With PET-OMat-S+D3(BJ) (machine-learned potential), we obtain for CF4 in C2/c a volume of 13.8 Å³ per atom. In experiments on CF4 (C2/c), the volume is 13.28 Å³/atom (diffraction).
With r2SCAN, we obtain for Ba2Zn7Cd in P-4m2 (+2% uniaxial strain along [110], other dimensions held) a mean distance to the nearest neighbour of 2.837 Å, a shortest distance from Ba to its first shell of neighbours of 3.485 Å and a longest distance from Ba to its first shell of neighbours of 3.935 Å.
With PBEsol, we obtain for BaAuBiSe3 in P21/m a volume of 28.0 Å³ per atom.
Calculations on ReCs2F2I4 in I4/mmm, tetragonal with HSE06 yield a net magnetic moment of 0.33 μB per atom.
Calculations on Nb16CuPt in Cmmm (+0.8% biaxial strain in the (010) plane) with HISS+SOC yield a density of states within about 0.4 eV of the Fermi level of 0.784 states/eV per atom.
With vdW-DF-cx, we obtain for RhCo3Y2B4C2 in C222, orthorhombic (remark: doubtful: the average over energy may be far from the value at the Fermi level itself, and can even change the other way) a density of states within about 0.4 eV of the Fermi level of 0.711 states/eV per atom.
With PBEsol, we obtain for iron carbide (Fe3C) in R-3c, rhombohedral (↑↑ spin arrangement) a net magnetic moment of 1.30 μB per atom. Measurements on Fe3C (cementite, Pnma) find a saturation moment per atom of 1.2 μB (291 K, average per Fe atom at 18 C).
Calculations on Lu2C in P-3m1 (on the lattice of Sc2C) with PBEsol yield an elastic constant C44 of -3.74 GPa.
With evGW0@PBEsol, we obtain for NbGaBa2O6 in P4/mmm, tetragonal a calculated band gap of 2.70 eV.
Calculations on AlFe4Co8Si3 in Pm-3m, cubic with PBEsol yield a net magnetic moment of 1.30 μB per atom.
Calculations on nickel antimonate (NiSb2O6) in Cmmm, orthorhombic with HSE06 yield a net magnetic moment of 0.22 μB per atom.
Calculations on Cu2MgF6 in P-31m, trigonal with CHGNet 0.3.0 (machine-learned potential) yield a volume of 11.4 Å³ per atom.
With TM, we obtain for Cu2Au3Ba in P6/mmm, hexagonal a density of states within about 0.2 eV of the Fermi level of 0.470 states/eV per atom.
Calculations on CrTa11 in Cmmm, orthorhombic (biaxially strained by +1.6% in the (001) plane) with PBEsol yield a volume of 17.4 Å³ per atom.
With rVV10, we obtain for 1T-platinum disulfide a volume of 19.1 Å³ per atom. As measured, it has a volume of 18.26 Å³/atom (diffraction).
With PBEsol, we obtain for Ni2Fe7 in P-3m1, trigonal (biaxially strained by +3.6% in the (0001) plane) a density of states within about 0.2 eV of the Fermi level of 1.089 states/eV per atom, a spin polarisation near the Fermi level of -66.65 %, a largest spin moment on one atom of 2.665 μB, a magnetocrystalline anisotropy (positive for an easy axis) of -0.041 meV/atom, a magnetocrystalline anisotropy per volume (positive for an easy axis) of -0.560 MJ/m³ and an orbital moment of the most magnetic element of 0.050 μB.